Calculated properties

Task: estimate the PET-OMAD-S (machine-learned potential) result for tetragonal Ag2 Mg3 Rh1 (space group P4/mmm, No. 123).
Answer: enthalpy of formation -0.3 eV/atom

Q: What does MACE-MPA-0 (machine-learned potential) give for CaYCuAg (space group F-43m)?
A: The enthalpy of formation is -0.2 eV/atom.

As measured, Pt3Al (P4/mbm) has a formation enthalpy of -280 kJ/mol (quoted from the de Boer 1988 and Pretorius 1991 compilations).
Task: estimate the DFT-LDA result for D0c Pt3Al.
Answer: enthalpy of formation -0.7 eV/atom

In the lab, Al1 Sb1 (F-43m) shows a formation enthalpy of -50.4 kJ/mol (298 K, tabulated standard enthalpy).
Task: estimate the HSE06 hybrid DFT result for hexagonal Al1 Sb1 (space group P63/mmc, No. 194) (remark: doubtful: it includes the strain energy of another functional's geometry).
Answer: enthalpy of formation 0.0 eV/atom

Task: estimate the DFT (PBEsol) result for SrCaMgPSb (space group Cmc21).
Answer: enthalpy of formation -1.0 eV/atom

Task: estimate the r²SCAN+D3(BJ)-ATM result for rhombohedral Al1 Ga1 O3 (space group R-3, No. 148).
Answer: enthalpy of formation -2.7 eV/atom

Task: estimate the DFT (PBEsol) result for monoclinic As5 Ga1 In4 (space group Cm, No. 8).
Answer: enthalpy of formation -0.2 eV/atom

Task: estimate the r2SCAN meta-GGA result for cubic Ba1 Bi1 Hg1 Rb1 (space group F-43m, No. 216).
Answer: enthalpy of formation -0.7 eV/atom